Simulation summary

crystal & symmetry & system & experiment & method & remark & result \\
\hline
C$_{14}$H$_{14}$N$_{4}$O$_{6}$ & P$\bar{1}$, triclinic & [100] axis strained uniaxially by -1.5% & C14H14N4O6 (P-1): a = 3.671, b = 7.603, c = 12.478 Å (single crystal, 100 K, single-crystal X-ray diffraction, on the paper's own axes) & r2SCAN+D3(BJ) & doubtful: two programs disagree under rVV10 & a 3.584 Å \\
tantalum(IV) sulfide & R$\bar{3}$m, rhombohedral & - & - & rVV10 & - & elastic stiffness c33 55.83 GPa; elastic stiffness c44 8.76 GPa; VRH Poisson's ratio 0.269 \\
MnIrCoAl & P4/nmm, tetragonal & [001] axis strained uniaxially by +1.6% & - & rVV10 & - & volume 13.2 Å3/atom \\
LaPbBi2 & P4/mmm & - & - & DFT (LDA) & - & Hill shear modulus 21.94 GPa; VRH Young's modulus 58.79 GPa; elastic stiffness c11 76.47 GPa; elastic stiffness c12 51.37 GPa; elastic stiffness c13 52.62 GPa; elastic stiffness c33 85.44 GPa \\
Ca$_{2}$Cu$_{3}$AlGe$_{4}$ & P$\bar{4}$m2, tetragonal & - & - & PET-OMat-S (machine-learned potential) & - & Hill shear modulus 35.59 GPa; VRH Young's modulus 92.06 GPa; elastic stiffness c11 107.3 GPa; elastic stiffness c12 48.45 GPa; elastic stiffness c13 57.30 GPa; elastic stiffness c33 133.8 GPa \\
Ru2Ir9Co & P4/mmm & - & - & BLYP & - & D(E) averaged from about 0.4 eV below to about 0.4 eV above E$_{F}$ 1.048 states/eV per atom; spin polarisation of the electronic states near the Fermi level -1.28 %; maximum site-projected spin moment 0.729 μ_B \\
L12 TiPt$_{3}$ & Pm$\bar{3}$m, cubic & - & volume 14.80 Å³/atom (diffraction) & OFR2 & - & volume 14.9 Å3/atom \\
Sr$_{3}$PbSn$_{2}$O$_{9}$ & P$\bar{3}$m1, trigonal & - & - & M06-SX & - & theoretical minimum direct band gap 2.882 eV \\
MgMnTeO$_{6}$ & P312, trigonal & - & - & DFT (PBEsol) & not the ground state & electron effective mass 0.81 m0 \\
Nb$_{3}$WSi$_{2}$C$_{6}$ & P3m1, trigonal & applied [11$\bar{2}$0]–[0001] shear of +1.5% & - & DFT (PBEsol) & - & E$_{strain}$ 0.288 meV atom⁻¹; τ 0.535 GPa \\
PZO & Amm2, orthorhombic & [001] axis strained uniaxially by +0.75% & - & DD-r2SCANH & - & theoretical minimum direct band gap 4.595 eV \\
BaLaMn$_{2}$S$_{5}$ & P4/mmm, tetragonal & (001) in-plane biaxial strain of +1.5% & - & vdW-DF-cx & - & total magnetic moment per atom 0.96 μB per atom \\
C$_{8}$H$_{6}$N$_{2}$S$_{6}$ & P2$_{1}$/c, monoclinic & - & - & DSH & - & theoretical minimum direct band gap 1.951 eV \\
FeCuGa$_{2}$ & P4/mmm, tetragonal & [001] axis strained uniaxially by -1.2% & - & DFT (LDA) & doubtful: it relaxed to a cell whose proportions differ from the given one's by over 8% & total magnetic moment per atom 0.00 μB per atom \\
ScPt5In2 & I4/mmm & - & - & PET-OMat-S (machine-learned potential) & - & elastic stiffness c44 73.73 GPa; VRH Poisson's ratio 0.334; v$_{L}$ (polycrystal) 4.072 km s⁻¹; transverse acoustic velocity v$_{T}$ in polycrystalline form 2.035 km s⁻¹; Debye temperature from elastic constants 264.0 K \\
MgPtGa & P$\bar{6}$2m, hexagonal & - & - & DFT (r2SCAN) & - & heat of formation -0.76 eV atom⁻¹ \\
CH$_{4}$N$_{2}$Se & P4/nmm, tetragonal & under 2 GPa & - & r2SCAN+D3(BJ) & - & volume 10.8 Å3/atom \\
TiNb$_{3}$CN$_{3}$ & R3m, rhombohedral & - & - & DFT (PBEsol) & - & volume 10.4 Å3/atom \\
Co$_{7}$Pd & P$\bar{6}$m2, hexagonal & - & - & MEAM (force field) & - & elastic stiffness c44 76.40 GPa; VRH Poisson's ratio 0.318; v$_{L}$ (polycrystal) 6.417 km s⁻¹; transverse acoustic velocity v$_{T}$ in polycrystalline form 3.319 km s⁻¹; Debye temperature from elastic constants 485.6 K \\
FeRh$_{2}$Zn & P4/mmm, tetragonal & - & - & WC & - & orbital contribution to the magnetic moment of the most magnetic element 0.080 μ_B \\
MgPtNiIn & F-43m & +1% uniaxial strain along [111] & - & optB88-vdW & - & D(E) averaged from about 0.2 eV below to about 0.2 eV above E$_{F}$ 0.527 states/eV per atom; ⟨v$_{F}$⟩ 6.624 10⁵ m/s; E$_{strain}$ 0.802 meV atom⁻¹; applied uniaxial stress (σ > 0 for tension) 1.586 GPa \\
plutonium tribromide & - & 2D sheet & - & PET-OMat-S (machine-learned potential) & - & lowest optical phonon frequency at Γ (imaginary shown as negative) 38.84 cm⁻¹ \\
NaUO$_{4}$ & R$\bar{3}$m, rhombohedral & - & volume 13.28 Å³/atom (diffraction) & HSE12s & - & volume 13.2 Å3/atom \\
Li$_{4}$Sn$_{2}$S$_{5}$O & Cm, monoclinic & - & - & RS-DDH+SOC & - & theoretical energy band gap 2.29 eV \\
UCo$_{2}$Ni$_{2}$In & Pm, monoclinic & - & - & hybrid DFT (HSE06) & - & theoretical energy band gap 0.00 eV \\
BeCd$_{6}$S$_{7}$ & R3m, rhombohedral & - & - & GAM & - & theoretical energy band gap 1.64 eV \\
NbW$_{2}$Ge$_{2}$Si$_{4}$ & Fmm2, orthorhombic & - & - & PET-OMat-S (machine-learned potential) & - & Hill shear modulus 136.8 GPa; VRH Young's modulus 328.5 GPa; VRH Poisson's ratio 0.201; v$_{L}$ (polycrystal) 6.347 km s⁻¹; transverse acoustic velocity v$_{T}$ in polycrystalline form 3.883 km s⁻¹; Debye temperature from elastic constants 522.1 K \\
HfTiMoCo & P4mm, tetragonal & - & - & PET-OMat-S (machine-learned potential) & - & incompressibility 163 GPa \\
Cs$_{2}$InCl$_{5}$ & P4/mmm, tetragonal & - & - & DFT (PBEsol) & without LO-TO splitting & highest optical phonon frequency at Γ 271 cm⁻¹ \\
YRh$_{2}$P$_{2}$ & P4/nmm, tetragonal & - & - & SCAN & - & D(E) averaged from about 0.2 eV below to about 0.2 eV above E$_{F}$ 0.460 states/eV per atom \\
LaMn$_{2}$Sn$_{2}$N & Cmmm, orthorhombic & - & - & DFT (PBEsol) & - & crystallographic density D$_{x}$ 7.900 g/cm3; mean NN distance 2.436 Å; a 5.741 Å; lattice parameter b 5.782 Å; c 6.335 Å; average Sn-site bond length (5 nearest neighbors) 2.712 Å \\
BeMnO2 & I-42d & - & - & DFT (PBEsol) & not the ground state & electron effective mass 0.35 m0 \\